First-principles data

DFT (r2SCAN) run on trigonal CdHgZnTe3 in P3m1 finished: lattice parameter a = 4.531 angstrom, cell parameter along the c axis = 11.16 angstrom
HSE06@PBE run on cubic KF(001) surface in Fm-3m, film thickness 8.1 Å finished: calculated minimum direct energy gap = 7.084 eV; vs experiment: bulk KF (Fm-3m): band gap 10.9 eV
DFT (LDA) run on cubic K3Sb(110) surface, film thickness 11.6 Å finished: mean nearest-neighbour distance = 3.429 angstrom, geometric slab thickness excluding atomic radii = 9.618 angstrom
DFT (r2SCAN) run on CsCl-type LaHg(110) surface, film thickness 8.3 Å finished: vacuum work function = 3.2 eV
DFT-PBE run on tetragonal ordered Cu2Sb0.5As0.5 in P4mm, neutral Cu antisite on the As site (CuAs), 24 atoms/cell finished: density of states within about 0.4 eV of the Fermi energy = 0.329 states/eV per atom
MACE-MPA-0 (machine-learned potential) run on cubic NiTi2(111) surface in Fm-3m, film thickness 16.9 Å finished: E_surf = 1.4 J/m²
DFT-PBEsol run on orthorhombic Mg14MoGa in Amm2, neutral vacant Mg site (VMg) (site 4 of 7), 32 atoms/cell finished: average outward relaxation of the first-neighbor shell around the defect = -0.019 angstrom, largest displacement of a host atom = 0.134 angstrom
DFT-PBE run on Ni7Si4 in P-6m2 (remark: doubtful: the average over energy may be far from the value at the Fermi level itself, and can even change the other way) finished: density of states within about 0.4 eV of the Fermi energy = 0.502 states/eV per atom
DFT-PBE run on rhombohedral ordered Sn0.2Si0.8C in R3m, substitutional As impurity at the C site (AsC) (site 4 of 5), substitution level 1/15 finished: calculated largest spacing between adjacent energy levels near the Fermi level = 0.798 eV, calculated occupied-unoccupied gap = 0.000 eV
DFT-PBE run on AgZr2 in I4/mmm finished: cell volume per atom = 21 Å³/atom; vs experiment: volume 21.08 Å³/atom (diffraction)
MACE-MPA-0 (machine-learned potential) run on CuAlGeSe4 in I-4, Hg substituting for Al, 1 in 5 finished: substitution energy E_sub = 2.0 eV
WC run on PtPdGeSi in Pmn21, (100) surface, 3.6 Å film finished: density of states within about 0.2 eV of the Fermi energy = 0.561 states/eV per atom
DFT (r2SCAN) run on cubic WO3 in Pm-3m, substitutional N impurity at the O site (NO), 4.17% N doping finished: net spin magnetisation per cell = 1 μ_B
BLYP run on InSb(110) surface, film thickness 11.7 Å finished: ionization potential = 4.3 eV; vs experiment: ionisation energy 4.77 eV (single crystal, (110) face, photoelectric threshold)
DFT-PBE run on trigonal Hf2P2S(10-11) surface in P-3m1, film thickness 9.3 Å finished: E_surf = 0.9 J/m²
DFT-PBEsol run on rhombohedral LiVO2(11-20) surface in R-3m, film thickness 8.3 Å finished: mean nearest-neighbour distance = 1.929 angstrom, geometric slab thickness excluding atomic radii = 6.973 angstrom, minimum interatomic distance = 1.863 angstrom